HSE06 run on MgZn2SSe2 [Cmc21, no. 36] finished: theoretical density = 4.141 g/cc, average nearest-neighbour interatomic distance = 2.411 Å, lattice constant a = 12.04 Å, cell length b = 6.978 Å, length of lattice vector c = 6.588 Å, mean interatomic distance between zinc and its 4 nearest neighbouring atoms = 2.442 Å
HSE06 run on beta-lithium nitride finished: theoretical density = 1.739 g/cc, average nearest-neighbour interatomic distance = 2.037 Å, lattice constant a = 3.506 Å, length of lattice vector c = 6.248 Å, avg. NN distance at the N site (11 neighbors) = 2.175 Å; vs experiment: a = 3.552, c = 6.31 Å (experimental value quoted from Beister et al. 1988); Li3N (P6/mmm): density 1.28 g/cm³
r2SCAN+D3(BJ) run on Re2SSeTe2 [P3m1, no. 156] finished: theoretical density = 9.171 g/cc, average nearest-neighbour interatomic distance = 2.564 Å, lattice constant a = 3.451 Å, length of lattice vector c = 12.96 Å, avg. NN distance at the Re site (6 neighbors) = 2.574 Å
r2SCAN run on Ta2ZnC [R3m] finished: theoretical density = 12.80 g/cc, average nearest-neighbour interatomic distance = 2.332 Å, lattice constant a = 3.089 Å, length of lattice vector c = 20.68 Å, avg. NN distance at the Zn site (12 neighbors) = 2.967 Å
r2SCAN+D3(BJ) run on Bi3SbTe6 [Pm] finished: theoretical density = 7.296 g/cc, average nearest-neighbour interatomic distance = 3.055 Å, lattice constant a = 7.564 Å, cell length b = 4.362 Å, length of lattice vector c = 10.75 Å, β (conventional cell) = 103.6 °
r2SCAN run on SrCoSi [P4/nmm, no. 129] finished: theoretical density = 4.225 g/cc, average nearest-neighbour interatomic distance = 2.556 Å, lattice constant a = 3.892 Å, length of lattice vector c = 9.062 Å, avg. NN distance at the Co site (4 neighbors) = 2.244 Å
r2SCAN run on BeHgZn3S5 [R3m, no. 160] finished: theoretical density = 4.774 g/cc, average nearest-neighbour interatomic distance = 2.285 Å, lattice constant a = 3.788 Å, length of lattice vector c = 47.54 Å, avg. NN distance at the Be site (4 neighbors) = 2.231 Å
r2SCAN run on TlScF6 [R-3, no. 148] finished: theoretical density = 4.927 g/cc, average nearest-neighbour interatomic distance = 2.036 Å, avg. NN distance at the Sc site (6 neighbors) = 2.018 Å
PBEsol run on NaFeO3 [R-3c, no. 167] (remark: not the ground state) finished: theoretical density = 4.461 g/cc, average nearest-neighbour interatomic distance = 1.916 Å, lattice constant a = 5.144 Å, length of lattice vector c = 12.36 Å, avg. NN distance at the Fe site (6 neighbors) = 1.844 Å
r2SCAN run on Ag2BiAsO6 [C2, no. 5] finished: theoretical density = 7.200 g/cc, average nearest-neighbour interatomic distance = 1.974 Å, lattice constant a = 5.380 Å, cell length b = 9.153 Å, length of lattice vector c = 6.173 Å, β (conventional cell) = 115.3 °
r2SCAN run on FrLiCdTeSe [C2221, no. 20] finished: theoretical density = 5.583 g/cc, average nearest-neighbour interatomic distance = 2.959 Å, lattice constant a = 6.482 Å, cell length b = 15.62 Å, length of lattice vector c = 6.452 Å, avg. NN distance at the Cd site (8 neighbors) = 3.002 Å
r2SCAN+D3(BJ) run on ZnCdAl2Br8 [P1] finished: theoretical density = 3.937 g/cc, average nearest-neighbour interatomic distance = 2.334 Å, lattice constant a = 6.743 Å, cell length b = 6.752 Å, length of lattice vector c = 9.587 Å, avg. 1NN shell distance (Br site) = 2.312 Å
r2SCAN run on SrRhF6 [R-3] finished: theoretical density = 4.083 g/cc, average nearest-neighbour interatomic distance = 1.981 Å, lattice constant a = 5.324 Å, length of lattice vector c = 15.13 Å, avg. NN distance at the Sr site (6 neighbors) = 2.443 Å
HSE06 run on Cs2HgGeCl6 [Fm-3m, no. 225] finished: theoretical density = 4.139 g/cc, average nearest-neighbour interatomic distance = 2.865 Å, lattice constant a = 10.64 Å, avg. NN distance at the Hg site (6 neighbors) = 2.689 Å
r2SCAN run on tungsten phosphide [P-6m2, no. 187] finished: theoretical density = 12.34 g/cc, average nearest-neighbour interatomic distance = 2.456 Å, lattice constant a = 3.234 Å, length of lattice vector c = 3.192 Å, d_min(W–any atom) = 2.456 Å; vs experiment: WP (MnP-type, Pnma): density 12.3 g/cm³
r2SCAN run on InGa2Zn [Pmmm, no. 47] finished: theoretical density = 6.859 g/cc, average nearest-neighbour interatomic distance = 2.787 Å, lattice constant a = 2.863 Å, cell length b = 3.176 Å, length of lattice vector c = 8.509 Å, avg. NN distance at the Zn site (12 neighbors) = 2.848 Å